DFT results

Al3PAsSb (space group P3m1) by SCAN => CBM effective mass 0.34 m_0
LaSi2TaO8 (space group I-4m2) by MACE-MPA-0 (machine-learned potential) => atomic volume 12.1 A^3/atom
SiO2 (space group P6222) by HSE06@PBE => theoretical band gap E_g 7.53 eV [experiment: SiO2 (quartz, P3121): band gap 9.0 eV (approximate)]
cubic CsBi2 (space group Fd-3m) by r2SCAN+D3(BJ) => atomic volume 38.2 A^3/atom
monoclinic Ge3Si3N8 (space group C2) by HSE06@PBE => theoretical band gap E_g 4.47 eV
cubic LiAg2Ga (space group Fm-3m) by r2SCAN meta-GGA => atomic volume 15.6 A^3/atom
tetragonal ZrSe2 (space group I4_1/amd) by rVV10 => shear sound speed (polycrystalline) 2.393 km s⁻¹, elastic-constant Debye temperature T_D 263.1 K
cubic Na2InAl (space group F-43m), keeping the Na2InGa lattice by SevenNet-l3i5 (machine-learned potential) => bulk modulus K 28 GPa
Cu3VSe2S2 (space group Cmm2) by r2SCAN meta-GGA => atomic volume 20.6 A^3/atom
AuO2 (space group Cmcm), +1.5% biaxial strain in the (001) plane by r2SCAN+rVV10 => N(E) within ~0.2 eV of E_F 0.738 states/eV per atom
trigonal In3GaSe2S2 (space group P3m1), -3.6% biaxial strain parallel to (0001) by revPBE+D3(BJ) => theoretical band gap E_g 1.39 eV
CuAu-I-type Ga2SbAs by PET-OMat-S (machine-learned potential) => lowest optical-branch frequency at the BZ center (negative for an imaginary mode) 65.78 cm^-1
orthorhombic Mg3Zn4S3Se4 (space group Imm2), -4.5% biaxial strain parallel to (001) by DFT (PBEsol) => atomic volume 21.6 A^3/atom
tetragonal SrCaRu2O6 (space group I-42m), +3% biaxial strain parallel to (100) by DFT (PBE) => atomic volume 12.5 A^3/atom
cubic ScIn3N4 (space group Pm-3m), under biaxial strain of -4.5% in the (001) plane, other dimensions fixed by SCAN => E_strain 87.25 meV/atom, ⟨σ_∥⟩ (tension positive) -28.11 GPa
tetragonal AgI (space group P4/nmm), +1.5% biaxial strain parallel to (001) by PBE+D3 (remark: without LO-TO splitting) => top zone-centre optical mode 117 cm^-1 [experiment: AgI (P63mc): highest zone-centre phonon 112 cm⁻¹ (nanostructure, Raman scattering)]
TaC (space group P63mc) by DFT (PBEsol) => N(E) within ~0.4 eV of E_F 0.428 states/eV per atom
tetragonal La2CuMn3Ge4 (space group P-4m2) by DFT (PBE) => ΔH_f -0.48 eV atom⁻¹
monoclinic CoNi2B3 (space group C2/m) by r2SCAN meta-GGA => theoretical band gap E_g 0.00 eV
Ta2WMoS8 (space group Pmm2) by PBE+D3(BJ) => N(E) within ~0.4 eV of E_F 0.411 states/eV per atom
monoclinic SnGeTe2 (space group Cm) by rSCAN => atomic volume 30.6 A^3/atom
tetragonal InPS4 (space group I-4), +0.75% biaxial strain parallel to (100) by MACE-MPA-0 (machine-learned potential) => E_strain 0.343 meV/atom, ⟨σ_∥⟩ (tension positive) 0.282 GPa
hcp Ag (space group P6_3/mmc) by PET-OMat-S (machine-learned potential) => atomic volume 17.8 A^3/atom [experiment: volume 17.81 Å³/atom (diffraction)]
MoOs2Al (space group Fm-3m) by DFT (PBE) => N(E) within ~0.2 eV of E_F 0.579 states/eV per atom, Fermi-surface average of v_F 3.692 10⁵ m/s
B2AsN (space group P-4m2) by HSE03 => theoretical smallest valence-to-conduction band gap at the same k-point 0.407 eV
monoclinic HfTi2 (space group C2/m) by r2SCAN meta-GGA => N(E) within ~0.2 eV of E_F 0.925 states/eV per atom
rhombohedral Ge2ZrSnO6 (space group R3m) by revTPSS => hole effective mass (harmonic mean over directions) 2.016 m_0
orthorhombic NbTiSi2 (space group Cmmm) by DFT-LDA => N(E) within ~0.2 eV of E_F 0.528 states/eV per atom
tetragonal MgZnO2 (space group P4/mmm), under uniaxial strain of -3% in the [110] direction by GLLB-SC => theoretical band gap E_g 3.28 eV [experiment: Mg0.5Zn0.5O (alloy): band gap 4.5 eV (film, metastable solid solution)]
hexagonal ScAlN2 (space group P-6m2), keeping the GaAlN2 lattice by rSCAN => hole effective mass (harmonic mean over directions) 0.393 m_0
strontiofluorite (SrF2), +1.6% biaxial strain parallel to (110) by PBE+D3(BJ) => E_strain 3.467 meV/atom, ⟨σ_∥⟩ (tension positive) 2.057 GPa
B1 ZnO by vdW-DF-cx => VRH shear modulus G 66.32 GPa, isotropic Young's modulus in the Voigt–Reuss–Hill (VRH) scheme 177.5 GPa, C11 247.1 GPa, C12 150.8 GPa, C44 82.21 GPa [experiment: ZnO (hexagonal, P63mc): shear modulus 45 GPa (polycrystal, 293 K); ZnO (wurtzite, P63mc): Young's modulus 124 GPa]